Computed values

[r2SCAN] GaAu₂ in No. 225: volume per atom = 18.8 Å³/atom [lab value: GaAu2 (Cmc21): volume = 16.81 Å³/atom (diffraction)]
[r2SCAN] Ir₄RhFe in No. 38: crystal density = 18.44 g/cm3, nearest-neighbor distance averaged over all atoms = 2.689 angstrom, lattice constant a = 4.379 angstrom, lattice parameter b = 8.125 angstrom, lattice constant c = 4.695 angstrom, average nearest-neighbor distance at the 12-coordinate Ir site = 2.700 angstrom
[rev-vdW-DF2] monoclinic VTe₂, +2% biaxial strain in the (010) plane, other dimensions held: density of states N(E) averaged over approximately EF ± 0.2 eV = 0.630 states/eV per atom, strain energy = 5.557 meV per atom, average in-plane stress (tensile positive) = 1.753 GPa
[LDA] Zr₂SiC in No. 194: heat of formation = -0.86 eV atom⁻¹
[PET-OMat-S (machine-learned potential)] BiCsS₂ in No. 160: elastic tensor component C44 = 16.60 GPa, Poisson's ratio νH in the Hill approximation = 0.282, longitudinal wave velocity of the polycrystalline aggregate = 3.326 km s⁻¹, polycrystalline shear wave velocity = 1.833 km s⁻¹, Debye temperature from elastic wave velocities = 193.0 K
[MACE-MPA-0 (machine-learned potential)] Ag2CrGaO4 in C2/m: incompressibility = 143 GPa
[r2SCAN] BAl₂N₂As in No. 156: incompressibility = 175 GPa
[sX-LDA] InAl₂As₃ in No. 36, +1.5% uniaxial strain along [001]: calculated electronic band gap = 1.48 eV